Simulation summary

* LiYOSe in P3m1: PBE0@PBE calculated band gap 3.3 eV
* AlInPSb in R3m, -2% (0001) biaxial strain: PBEsol V/N 26 Å^3/atom
* Sc2InGaO6 in P-3m1, -0.8% biaxial strain in the (0001) plane: PW91 hole eff. mass (directional harmonic avg.) 0.731 m0
* Ga4Ge in R-3m: vdW-DF2 enthalpy of formation 0.1 eV/atom
* HfFe2SrO6 in P4/mmm: PBE V/N 11 Å^3/atom
* PdBa4O6 in R-3c, +1.6% (10-10) biaxial strain: r2SCAN hole eff. mass (directional harmonic avg.) 1.408 m0, mean in-plane normal stress in the tension-positive convention 2.393 GPa
* gamma-CuBr: LDA V/N 21 Å^3/atom [experiment: volume = 23.09 Å³/atom (diffraction)]
* Co2Al13Cd in Amm2: PET-OMat-S (machine-learned potential) (remark: doubtful: it relaxed to a cell whose proportions differ from the given one's by over 8%) V/N 16 Å^3/atom
* Co3NiSi4 in R3: PBEsol (remark: doubtful: it includes the strain energy of another functional's geometry) enthalpy of formation -0.7 eV/atom
* ordered CuBr0.75Cl0.25 in Pm-3m: PET-MAD-S 1.6 (machine-learned potential) bulk modulus 66 GPa
* Ga3Li in Pm-3m: PET-MAD-S 1.6 (machine-learned potential) lowest ω_opt(Γ) (< 0 if imaginary) 75.31 cm^-1
* TaAlO4 in P-4m2: HSE06 calculated band gap 4.6 eV
* MgNaKF4 in I4mm, (001) in-plane biaxial strain of -3.6%, no out-of-plane cell relaxation: PBEsol conduction-band effective mass 0.57 m0
* B1 LaAs: PBE (remark: doubtful) mean density of states in a window of roughly ±0.2 eV centred on E_F 0.101 states/eV per atom
* Co2Tl2B2O7 in P-31c: r2SCAN largest local spin magnetic moment μ_spin 2.580 Bohr magnetons
* PbSnSTe in P21/m: PBEsol energy per atom referenced to the R3m atomic arrangement -0.833 meV/atom